MoZrSnSe$_{6}$ (space group R3, #146); HISS+SOC (remark: doubtful: the gap is so narrow that the bands may be crossed or inverted); computed E$_{gap}$ 0.1 eV
NbVRh$_{2}$Pt$_{2}$Zn$_{2}$ (space group C222, #21); r2SCAN+D3(BJ)-ATM; net spin moment 0.1 μB per atom
MnAl (manganese aluminum) (space group P4/mmm, #123), at 5 gigapascals; PBEsol+SOC; net spin moment 0.9 μB per atom
HfMnGe (space group P-62m); DFT (r2SCAN); ρ 10.23 g cm⁻³; nearest-neighbor distance averaged over all atoms 2.622 angstrom; unit-cell edge length c 3.774 angstrom; mean separation ⟨d⟩ between hafnium and its 15 closest neighbors 3.084 angstrom; vs observed: a = 6.699, c = 3.803 Å